Calculated properties

* AlRh<sub>2</sub>Sc<sub>3</sub> (space group P4/mmm): PBEsol volume 17.1 Å³ per atom
* Cu2Co2TiSnSe8 (space group C2/m): PBEsol volume 19.5 Å³ per atom
* ScZrRuFe (space group F-43m): PBEsol volume 15.6 Å³ per atom
* Li<sub>2</sub>LuS<sub>4</sub>Y (space group I-4m2): r2SCAN volume 20.0 Å³ per atom
* Ba<sub>2</sub>InSr (space group I-4): PBEsol volume 45.5 Å³ per atom
* AgFeGa<sub>2</sub>Rh<sub>4</sub> (space group P4/mmm): PBEsol volume 13.7 Å³ per atom
* BaAl2Ge2 (space group I4/mmm): MACE-MPA-0 (machine-learned potential) (remark: doubtful: it relaxed to a cell whose proportions differ from the given one's by over 8%) volume 24.2 Å³ per atom; vs experimental value: volume 23.56 Å³/atom (diffraction)
* BrClPb (space group Pnma): r2SCAN volume 28.1 Å³ per atom
* Fe<sub>2</sub>LaNi<sub>7</sub>Y<sub>2</sub> (space group C2): MACE-MPA-0 (machine-learned potential) volume 15.1 Å³ per atom
* Bi2STeI2 (space group Pm): HSE06+D3 volume 37.5 Å³ per atom
* InMgPt (space group F-43m): PET-OMat-S (machine-learned potential) volume 21.7 Å³ per atom
* Al<sub>2</sub>Lu<sub>5</sub>NSc (space group I4mm): HSE06 volume 22.2 Å³ per atom